First-principles data

- HfNF in F-43m: GW (G₀W₀@LDA) computed band gap 5.54 eV
- kyanite (Al2SiO5), +3% strain applied along the [001] axis: HSE06@PBE computed band gap 7.48 eV [experiment: unstrained Al2SiO5 (kyanite, P-1): band gap 9.4 eV (300 K, normal-incidence specular reflectance)]
- ordered Sn0.5Ge0.5Bi2Te4, 2D form, +1% in-plane uniaxial strain perpendicular to the shortest lattice vector: PBEsol (remark: doubtful: the k-points may have missed a band edge, or a crossing of bands) computed band gap 0.17 eV
- In3P2As in Imm2: LDA computed band gap 0.26 eV
- Rb4GaVF12 in P-3m1, +3% uniaxial deformation along [0001], cell otherwise fixed: PBEsol (remark: doubtful) computed band gap 1.34 eV
- ordered In0.75Ga0.25Se in P3m1, (0001)-plane biaxial strain: -3%, cell clamped out of plane: r2SCAN computed band gap 1.23 eV
- zincblende BeSe in F-43m: PBEsol computed band gap 2.46 eV [experiment: band gap 4.0 eV]
- zincblende AlP, ε_biax = +2.4% in the (110) plane: GW (G₀W₀@PBE) computed band gap 2.18 eV [experiment: unstrained AlP (F-43m): band gap 2.52 eV (0 K, indirect)]
- ZnCl2 in Pna21, -2.4% strain applied along the [010] axis: PBEsol computed band gap 4.00 eV
- LaZrNO2 in Pmma: HSE06@PBE computed band gap 2.53 eV [experiment: LaZrNO2 (Pnma): band gap 2.8 eV]
- MgZn5O6 in P3m1, ε_biax = +2% in the (0001) plane: PBE computed band gap 1.24 eV
- ordered Cd0.5Zn0.5S in P3m1: PBE+D3 computed band gap 1.35 eV
- Al2SeS in P-6m2: HSE06@PBE computed band gap 2.01 eV
- ScNbB2 in Pmc21: PBE computed band gap 0.00 eV
- BiSbSTe2 in R3m: PBE+D3(BJ) computed band gap 0.41 eV
- InBN2 in P3m1: LDA computed band gap 0.93 eV
- VW3MoC4N in Cm, +1.5% uniaxial strain along [100]: r2SCAN computed band gap 0.00 eV
- ordered Sc0.75Al0.25N in Cmmm: GW (G₀W₀@PBE) computed band gap 1.00 eV
- Cs2TaBiS6 in Fm-3m, lattice parameters set to Cs2TaNbS6 values: PBE computed band gap 0.00 eV
- CdCoO2 in R-3m, (11-20)-plane biaxial strain: -3.6%, cell clamped out of plane: PBEsol computed band gap 0.00 eV
- InGaAsSb in Pmm2, +1.6% biaxial strain in the (100) plane: RPBE computed band gap 0.00 eV
- ordered Hf0.25Ti0.75O2 in Immm: LDA computed band gap 1.90 eV
- cubic KTaO3, ε_biax = +2% in the (001) plane: GW (G₀W₀@PBE) computed band gap 3.00 eV [experiment: unstrained KTaO3 (Pm-3m): band gap 3.42 eV]
- MoIr in R-3m: PBEsol computed band gap 0.00 eV [experiment: MoIr (Pmma): band gap 0 eV (a metal, no gap)]